First-principles data

Formula & Space group & System & Theory & V/N [A^3/atom] & lab value \\
\hline
Cu₁₆In₈Al₇ReS₃₂ & P-4, tetragonal & - & r²SCANh & 19.8 & - \\
BaCu₆CdIn₆O₁₄ & R-3, rhombohedral & - & HSE06 & 14.7 & - \\
La₆RhIr₂ & C2/c, monoclinic & - & r²SCAN & 33.2 & - \\
TaSi₂ & Fddd, orthorhombic & - & r²SCAN & 14.6 & TaSi2 (P6422): volume = 14.47 Å³/atom (diffraction) \\
PbZrO3 & Pnma & - & r²SCAN & 14.1 & PbZrO3 (Pbam): volume = 14.27 Å³/atom (100 K, diffraction) \\
Sr5V3O13 & P-6 & no spin & r²SCAN+U & 15.6 & - \\
CaF₂ & P-62m, hexagonal & - & r²SCAN+rVV10 & 12.0 & CaF2 (Fm-3m): volume = 13.59 Å³/atom (298 K, diffraction) \\
Mg₃Co₂F₁₂ & P-42₁m, tetragonal & - & r²SCAN & 11.4 & - \\
BeScTa₂N₄ & P2/m, monoclinic & without spin polarization & r²SCAN & 10.2 & - \\
Nb2Se & P4/nmm & - & vdW-DF-cx & 18.5 & Nb2Se (C2/m): volume = 18.51 Å³/atom (diffraction) \\
LiGaSe₂ & Pmc2₁, orthorhombic & - & r²SCAN+rVV10 & 22.9 & LiGaSe2 (Pna21): volume = 22.98 Å³/atom (diffraction) \\
Tl₄TiO₄ & I4₁/a, tetragonal & - & r²SCAN+rVV10 & 22.8 & - \\
MnP-type NiSi & - & - & r²SCAN & 11.9 & volume = 12.10 Å³/atom (diffraction) \\
Zr₃Au₄Sn₄ & Immm, orthorhombic & - & r²SCAN & 21.5 & - \\
K₃Zn₂(OH)₂F₅ & C2, monoclinic & - & r²SCAN & 12.2 & - \\
RhBi3 & Pnma & - & r²SCAN & 27.7 & - \\